PET-OMAD-S (machine-learned potential) gives Ni$_{4}$PdPtRu$_{2}$ [Pmm2] (+1% biaxial strain in the (010) plane) an atomic volume of 12.4 A^3/atom.
r²SCAN+D3(BJ) gives ZrTiTe4 [P2/m] (-2.4% biaxial strain in the (100) plane) an atomic volume of 27.9 A^3/atom.
r2SCAN gives AgCsGeF$_{6}$ [P312] an atomic volume of 19.9 A^3/atom.
r²SCAN+rVV10 gives Mo4SeTe7 [P3m1] (-1.2% biaxial strain in the (0001) plane) an atomic volume of 24.6 A^3/atom.
vdW-DF3-opt2 gives PbCa$_{2}$Br$_{6}$ [P$\bar{3}$1m] an atomic volume of 33.0 A^3/atom.
PET-OMat-S (machine-learned potential) predicts that Al$_{2}$Fe$_{3}$Mn [Cmmm] (at 8 GPa) has an atomic volume of 11.0 A^3/atom.
HSE06+D3 predicts that Bi$_{3}$SbSe$_{2}$Te$_{4}$ [Pm] has an atomic volume of 32.1 A^3/atom.
r2SCAN gives MgSb$_{2}$O$_{6}$ [P$\bar{4}$2$_{1}$m] an atomic volume of 11.5 A^3/atom. As measured, MgSb2O6 (P42/mnm) has a volume of 10.97 Å³/atom (diffraction).
PBEsol gives Ba$_{3}$GeO [Pm$\bar{3}$m] an atomic volume of 30.4 A^3/atom.
PBE+U gives Ni$_{2}$Na$_{2}$TeO$_{6}$ [C2/m] an atomic volume of 12.1 A^3/atom.
PBEsol gives Zr2MnCd [P4/mmm] (at 7.5 GPa) an atomic volume of 17.3 A^3/atom.
HSE06 predicts that CsRb2MnO4 [I-42m] has an atomic volume of 21.9 A^3/atom.
GFN1-xTB (tight binding) predicts that Ga$_{4}$InN$_{5}$ [Cm] has an atomic volume of 13.6 A^3/atom.
PBEsol gives Hf3Zr2NbN6 [P3m1] an atomic volume of 11.4 A^3/atom.
r²SCAN+SOC gives MoN [P6$_{3}$/mmc] an atomic volume of 10.0 A^3/atom. Experimentally, MoN (P63mc) has a volume of 10.01 Å³/atom (diffraction).
MACE-MPA-0 (machine-learned potential) predicts that Al5N2PAs2 [R3m] (R3m order with 10% unlike pairs) has an atomic volume of 17.2 A^3/atom.